Cu9Fe9S16 (P-42m): calculated and measured properties

Density
- calculated, r2SCAN: 4.44 g/cm³
- lab: 4.36 g/cm³ (mooihoekite, tetragonal)
- lab: 4.37 g/cm³ (mooihoekite, calculated from unit cell, X-ray)

Volume
- calculated, r2SCAN: 17.45 Å³/atom
- lab: 17.74 Å³/atom (diffraction)